DFT (PBEsol) predicts that CdAu3Y4 (space group P4/mmm) has a ΔHf of -0.75 eV atom⁻¹.
hybrid DFT (HSE06) predicts that A15 Mo3Al (space group Pm-3n) (remark: doubtful: it includes the strain energy of another functional's geometry) has a ΔHf of -0.24 eV atom⁻¹.
Measurements on AuCu (P4/mmm) find a formation enthalpy of -18 kJ/mol (320 K). hybrid DFT (HSE06) predicts that AuCu (space group Pm-3m) has a ΔHf of -0.07 eV atom⁻¹.
WC gives CuGePSe (space group R3m) (remark: doubtful: it includes the strain energy of another functional's geometry) a ΔHf of -0.15 eV atom⁻¹.